compound, symmetry, case, method, remark, calculated band gap [eV], lab value
LiO2, "Pbca, #61", -, hybrid DFT (HSE06), -, 1.9, -
SnZrO3, R-3, -, GW (G0W0@r2SCAN), -, 3.5, -
YInI6, C2, "sheet, 3 layers", HISS, -, 3.0, -
Ag2HfCl6, P-31m, "sheet, 4 layers", HSE06+D3, -, 4.1, -
λ-MnO2, -, "(001)-oriented surface, thickness t = 4.0 Å", DFT (r2SCAN), not the ground state, 0.5, bulk MnO2 (phase not stated): band gap = 0.25 eV
Y6AlTe2, "P-62m, #189", "(10-10)-oriented surface, thickness t = 14.2 Å", HISS, -, 0.0, -
LaAu2ZnAl, -, "(100) thin film, approximately 8 Å thick, with Ge on the outermost Al sites", SOGGA, -, 0.0, -
Nd2O2S, "P-3m1, #164", -, MS0, -, 2.3, optical gap = 4.28 eV (at an unstated temperature)